Within HSEsol, Al$_{2}$CuN$_{4}$P (space group P$\bar{4}$2m, #111) is found to have a volume of 9.7 Å³ per atom.
Within r2SCAN+U, Cl$_{8}$Mn$_{3}$Na$_{2}$ (space group R$\bar{3}$m, #166) is found to have a volume of 24.2 Å³ per atom. As measured, Cl8Mn3Na2 (R-3m) has a volume of 24.19 Å³/atom (diffraction).
Within r²SCAN, GeLiNiPt (space group Pmmm, #47) is found to have a volume of 12.6 Å³ per atom.
InTh (space group Cmcm, #63) was studied in r²SCAN, where its volume equals 30.3 Å³ per atom. Experiment gives InTh (Pbcm) a volume of 29.22 Å³/atom (diffraction).
KTi2Cl6 (space group P-31m) was studied in rev-vdW-DF2, where its volume equals 26.3 Å³ per atom.
Within r2SCAN+U+rVV10, LiMnTiI6 (space group P312) is found to have a volume of 33.2 Å³ per atom.
Within GGA-PBE, Cs$_{2}$HgSe$_{2}$ (space group Pbam, #55) is found to have a volume of 43.7 Å³ per atom. In experiments on it, the volume is 39.83 Å³/atom (100 K, diffraction).
La$_{2}$NiO$_{5}$Zn (space group Ima2, #46) was studied in r2SCAN+U, where its volume equals 13.7 Å³ per atom.
open-framework Si (Si24) (space group Cmcm) was studied in r²SCAN, where its volume equals 21.7 Å³ per atom. In the lab, Si (Fd-3m) shows a volume of 20.02 Å³/atom (diffraction).
Cl$_{3}$GaH$_{3}$P (space group P6$_{3}$mc, #186) was studied in r2SCAN+D4, where its volume equals 20.9 Å³ per atom.
Within r2SCAN+rVV10, Ca$_{2}$N$_{6}$Na (space group I4/mmm, #139) is found to have a volume of 12.4 Å³ per atom.
Within r2SCAN+rVV10, CsTlFe2Se4 (space group Cm) is found to have a volume of 28.5 Å³ per atom.
Within r²SCAN, BeCaF$_{6}$Li$_{2}$ (space group Cmc2$_{1}$, #36) is found to have a volume of 10.6 Å³ per atom.
CsIO$_{3}$ (cesium iodate) (space group R3m, #160) was studied in r²SCAN, where its volume equals 20.6 Å³ per atom. In experiments on it, the volume is 20.37 Å³/atom (296 K, diffraction).
Within r²SCAN, TmAgSi (space group P-62m) is found to have a volume of 19.2 Å³ per atom.
Within r²SCAN, HoPt$_{2}$Si$_{2}$ (space group I4/mmm, #139) is found to have a volume of 16.9 Å³ per atom.
Within r²SCAN, C$_{2}$OsSc (space group Cmcm, #63) is found to have a volume of 11.9 Å³ per atom.
Within r2SCAN+rVV10, ClF$_{3}$Th (space group C2/m, #12) is found to have a volume of 15.7 Å³ per atom.
Within r²SCAN, Hf$_{3}$In$_{2}$Mg$_{3}$Os$_{2}$ (space group P4/mmm, #123) is found to have a volume of 20.5 Å³ per atom.
Within r²SCAN, Au$_{2}$LiSn (space group P6$_{3}$/mmc, #194) is found to have a volume of 19.0 Å³ per atom.
Within r2SCAN+rVV10, AuBr$_{2}$Rb (space group I4/mcm, #140) is found to have a volume of 33.0 Å³ per atom.
Br$_{4}$CrK$_{2}$ (space group P$\bar{1}$, #2) was studied in r2SCAN+rVV10, where its volume equals 29.6 Å³ per atom.
Within r²SCAN, CsGaH$_{2}$ (space group Cmcm, #63) is found to have a volume of 22.5 Å³ per atom.
Within GGA-PBE, ErCo2B2 (space group C2/c) is found to have a volume of 11.7 Å³ per atom.
CoNi$_{4}$Th (space group Cmmm, #65) was studied in r²SCAN, where its volume equals 13.8 Å³ per atom.
Within GGA-PBE, Gd5P3Se3 (space group Pmmm) is found to have a volume of 26.4 Å³ per atom.
CsAlBr$_{4}$ (cesium tetrabromoaluminate) (space group Pnma, #62) was studied in r2SCAN+rVV10, where its volume equals 36.5 Å³ per atom. When it is measured, the volume is 38.05 Å³/atom (293 K, diffraction).
AgCaP (space group P6$_{3}$/mmc, #194) was studied in HSE, where its volume equals 21.0 Å³ per atom. As measured, AgCaP (P-62m) has a volume of 19.93 Å³/atom (diffraction).
AlLiS$_{4}$Si (space group I$\bar{4}$, #82) was studied in GGA-PBE, where its volume equals 21.3 Å³ per atom.
Within r²SCAN, As$_{2}$CoO$_{6}$ (space group P$\bar{3}$1m, #162) is found to have a volume of 9.9 Å³ per atom.
Within r²SCAN, Cl$_{6}$K$_{7}$Ni$_{4}$S$_{2}$ (space group Cmmm, #65) is found to have a volume of 22.3 Å³ per atom.
CsF$_{6}$Re (space group R$\bar{3}$m, #166) was studied in GGA-PBE, where its volume equals 20.4 Å³ per atom. Experimentally, CsF6Re (R-3) has a volume of 18.11 Å³/atom (diffraction).